{"compound": "TiNbAl2", "space_group": "P4/mmm", "system": "neutral aluminum vacancy, 32-atom cell", "method": "PBEsol", "near-Fermi-level density of states (DOS, window half-width ≈ 0.4 eV) [states/eV per atom]": 0.655}
{"compound": "NbSn3S8", "space_group": "P3m1", "system": "Br substituting for S (site 3 of 8), 1 in 24", "method": "LDA", "remark": "doubtful: it includes the strain energy of another functional's geometry", "substitution energy [eV]": -0.16}
{"compound": "MnCu4In", "space_group": "P6_3mc", "method": "HSE06", "near-Fermi-level density of states (DOS, window half-width ≈ 0.4 eV) [states/eV per atom]": 0.227, "spin polarisation of the electronic states near the Fermi level [%]": 14.46, "largest atomic spin magnetic moment [Bohr magnetons]": 4.504, "measured": "ordered moment = 4.5 μB (for Mn, at 22 K, by neutron diffraction)"}
{"compound": "HfSnSe2Te2", "space_group": "C2/m", "method": "HSE06", "near-Fermi-level density of states (DOS, window half-width ≈ 0.2 eV) [states/eV per atom]": 0.315}
{"compound": "Zr2TiGeO8", "space_group": "C222", "system": "neutral titanium self-interstitial, 48-atom cell", "method": "DD-r2SCANH", "total magnetization of the cell [Bohr magnetons]": 2}
{"compound": "In2Ga6P3As5", "space_group": "P1", "method": "HSE06", "calculated maximum gap around the Fermi energy [eV]": 1.351, "calculated ε(lowest unoccupied) − ε(highest occupied) [eV]": 1.351}
{"compound": "Ru2Co2NiAl5", "space_group": "Amm2", "system": "(0 1 0) slab, 6.1 Å film", "method": "PBEsol", "near-Fermi-level density of states (DOS, window half-width ≈ 0.2 eV) [states/eV per atom]": 0.850, "spin polarisation of the electronic states near the Fermi level [%]": -1.59, "largest atomic spin magnetic moment [Bohr magnetons]": 0.297}
{"compound": "Cs2CaI4", "space_group": "I4/mmm", "method": "PBEsol", "heat of formation [eV per atom]": -1.77}
{"compound": "LaAu2ZnAl2", "space_group": "C2/m", "system": "gallium-for-gold substitution, 1 in 8", "method": "r2SCAN", "substitution energy [eV]": 0.54}
{"compound": "V2IrC", "space_group": "P6_3/mmc", "system": "(11-20) slab, 5.6 Å film", "method": "vdW-DF-C09", "electron work function [eV]": 4.05}
{"compound": "In4Ga3As4Sb3", "space_group": "Cm", "system": "neutral indium vacancy (next to 3 As and 1 Sb), 42-atom cell, from the pure elements", "method": "r2SCAN", "remark": "doubtful", "defect formation enthalpy ΔH_f [eV]": 1.83}
{"compound": "CuInSn2", "space_group": "P4/mmm", "system": "neutral tin on the copper site, 32-atom cell", "method": "LDA", "near-Fermi-level density of states (DOS, window half-width ≈ 0.4 eV) [states/eV per atom]": 0.439}
{"compound": "BaAu4As2", "space_group": "C2/m", "system": "(1 0 0) slab, 8.0 Å film", "method": "PBEsol", "surface energy σ [J m⁻²]": 0.41}
{"compound": "AgIn4", "space_group": "I4/m", "system": "(0 0 1) slab, 4.9 Å film", "method": "HISS", "remark": "doubtful", "near-Fermi-level density of states (DOS, window half-width ≈ 0.2 eV) [states/eV per atom]": 0.587}
{"compound": "BaMgAsH", "space_group": "P4/nmm", "method": "LDA", "heat of formation [eV per atom]": -0.89}
{"compound": "Sc3AlN2", "space_group": "P63/mmc", "system": "neutral N vacancy, 48-atom cell", "method": "LDA", "near-Fermi-level density of states (DOS, window half-width ≈ 0.4 eV) [states/eV per atom]": 0.446}
{"compound": "TaPtSe5", "space_group": "Cmcm", "method": "MS-B86bl", "remark": "doubtful: it includes the strain energy of another functional's geometry", "heat of formation [eV per atom]": -0.47}
{"compound": "Al2PAs", "space_group": "I-42d", "method": "HSE06", "heat of formation [eV per atom]": -0.68}
{"compound": "SrPb3S4", "space_group": "Cmmm", "system": "neutral strontium vacancy, 32-atom cell, from the pure elements", "method": "SOGGA", "remark": "doubtful: it includes the strain energy of another functional's geometry", "defect formation enthalpy ΔH_f [eV]": 6.11}
{"compound": "Au8Ag3In2", "space_group": "Cmmm", "system": "aluminum-for-indium substitution, 1 in 4", "method": "r2SCAN+SOC", "near-Fermi-level density of states (DOS, window half-width ≈ 0.4 eV) [states/eV per atom]": 0.308}
{"compound": "BaSr3SnS5", "space_group": "Cm", "method": "r2SCAN", "effective mass of electrons [m0]": 0.27}
{"compound": "Pd2AgCu3", "space_group": "P4/mmm", "system": "(1 0 1) slab, 5.7 Å film", "method": "TM", "remark": "doubtful: it includes the strain energy of another functional's geometry", "surface energy σ [J m⁻²]": 2.03}
{"compound": "HoNi2Ge2", "space_group": "I4/mmm", "system": "(1 0 0) slab, 4.0 Å film", "method": "SevenNet-l3i5 (machine-learned potential)", "remark": "not the ground state", "surface energy σ [J m⁻²]": 1.12}
{"compound": "Au6Ag2Ge", "space_group": "Cmmm", "system": "neutral gold on the silver site, 27-atom cell, from the pure elements", "method": "optB88-vdW", "remark": "doubtful: it includes the strain energy of another functional's geometry", "defect formation enthalpy ΔH_f [eV]": 0.09}